DFT results

* Ti2PtNiSi2 in R3m, -1.2% uniaxial strain along [11-20]: DFT (PBEsol) volume 15.3 Å³ per atom
* As2SeOBr2 in Pm, monoclinic: HSE06+D3 volume 25.4 Å³ per atom
* CsHTe in P21/m, at 2 GPa: DFT (r2SCAN) volume 31.1 Å³ per atom
* PtLaGe2Si in I4mm, tetragonal: DFT (r2SCAN) volume 19.6 Å³ per atom
* Ga2Pd9Ta in I4/mmm, tetragonal, I4/mmm order with 67% unlike pairs: PET-OMat-S (machine-learned potential) volume 15.3 Å³ per atom
* YC (yttrium monocarbide) in P63/mmc, hexagonal: HISS+SOC volume 16.6 Å³ per atom
* Ir5Pd in P4/mmm: DFT-LDA volume 14.0 Å³ per atom
* CO2-III in Cmce, at 8 GPa: PET-OMat-S+D3(BJ) (machine-learned potential) volume 10.7 Å³ per atom; vs observed: CO2 (Pa-3) at ambient pressure: volume 14.82 Å³/atom (150 K, diffraction)
* B2SbAs in Cm, monoclinic, Cm order with 44% unlike pairs: DFT (r2SCAN) volume 15.9 Å³ per atom
* Ta4Mn3 in I4/mmm: PET-OMat-S (machine-learned potential) volume 14.9 Å³ per atom
* C7H5Br2NO2 in P-1, triclinic, at 3 GPa: r²SCAN+D3(BJ) volume 10.4 Å³ per atom; vs observed: C7H5Br2NO2 (P-1) at ambient pressure: volume 12.35 Å³/atom (293 K, diffraction)
* SnPb3Cd2S6 in P3m1, trigonal: vdW-DF2 volume 27.0 Å³ per atom
* InNi2Co in P4/mmm, tetragonal: DFT (PBEsol) volume 12.7 Å³ per atom
* B19 PtV in Pmma, orthorhombic: DFT (r2SCAN) volume 14.1 Å³ per atom; vs observed: PtV (P4/mmm): volume 14.08 Å³/atom (diffraction)
* La2Ir3CuAl4 in P-4m2: DFT (PBEsol) volume 18.5 Å³ per atom
* Zr2S in P63/mmc, hexagonal, at 5 GPa: PET-MAD-S 1.6 (machine-learned potential) volume 19.6 Å³ per atom
* TlUF6 in R-3: DFT (PBEsol) volume 17.3 Å³ per atom
* SrMnSO6 in P312: DFT (PBEsol) volume 11.6 Å³ per atom
* PtS (platinous sulfide) in P42/m, tetragonal, -1% biaxial strain in the (100) plane: hybrid DFT (HSE06) volume 16.8 Å³ per atom; vs observed: unstrained PtS (P42/mmc): volume 18.36 Å³/atom (diffraction)
* Fe2NbBa3S9 in P-3m1, trigonal, at 0.5 GPa: DFT (PBEsol) volume 20.6 Å³ per atom
* Al2Ga5As3Sb4 in R3m, rhombohedral: PET-OMat-S (machine-learned potential) volume 27.3 Å³ per atom
* Ag2HgPbS2Te2 in C2, -2% uniaxial strain along [010]: DFT (PBEsol) volume 28.7 Å³ per atom
* RuCs2Cl5Br in I4mm, tetragonal, -0.75% uniaxial strain along [100]: DFT (PBEsol) volume 29.3 Å³ per atom
* Sc2CI2 in P-3m1, trigonal: HSE06+D3 volume 23.3 Å³ per atom